According to DFT (LDA), the neutral vacancy (site 1 of 4) in I (C2) (periodic cell with 24 atoms) has a net spin moment of the cell of 0.960 μB and a largest spin moment on one atom of 0.191 μB.
According to HSEsol, Ba2SrFeO6 (I4/m) has a largest spin moment on one atom of 2.630 μB.
At the DFT-PBEsol level, a neutral Rh-on-Al antisite defect in Ca2Rh3Al (R-3m) (24-atom host supercell, chemical potentials taken from the elemental phases) shows a defect formation energy of 1.41 eV.
According to DFT-PBEsol, MgYAu2 (P4/mmm) has a density of states within about 0.4 eV of the Fermi level of 0.510 states/eV per atom, a shear modulus (Hill average) of 34.05 GPa, a Young's modulus (Hill average) of 90.58 GPa, an elastic constant C11 of 118.5 GPa, an elastic constant C12 of 64.66 GPa and an elastic constant C13 of 76.55 GPa.
At the DFT-r2SCAN level, Ag4Al7 (C2/m) shows a density of states within about 0.4 eV of the Fermi level of 0.297 states/eV per atom.
According to DFT-HSE06, a Mg-for-As substitution in Cu3AsS4 (Pmn21) (25% Mg doping) has a computed widest gap near the Fermi level of 0.895 eV and a computed gap between filled and empty levels of 0.000 eV. Experiment gives undoped Cu3AsS4 (Pmn21) a band gap of 1.24 eV.
According to DFT (LDA), Ta2Ni3Al (P63/mmc) has a density of states within about 0.4 eV of the Fermi level of 1.173 states/eV per atom.
According to r²SCAN+rVV10, the (110) facet of Fe3Co3Ni (I4mm) (t_film = 6.9 Å) has a work function of 4.52 eV.
At the DFT-HSE06 level, a neutral P vacancy (next to 2 Ga and 2 In) in In3GaP4 (I212121) (32-atom cell, from the pure elements) (remark: doubtful: it includes the strain energy of another functional's geometry) shows a defect formation energy of 2.97 eV.
According to DFT-r2SCAN, Pu2O2S (P-3m1) has a largest spin moment on one atom of 4.929 μB.
At the WC level, a neutral Al vacancy in InGaAlAs3 (P3m1) (24-atom host supercell, chemical potentials taken from the elemental phases) (remark: doubtful: it includes the strain energy of another functional's geometry) shows a defect formation energy of 3.51 eV.
According to DFT-HSE06, the (110) facet of Ba2CaRuO6 (Fm-3m) (t_film = 11.7 Å) (remark: not the ground state) has a net moment of 0.20 μB per atom.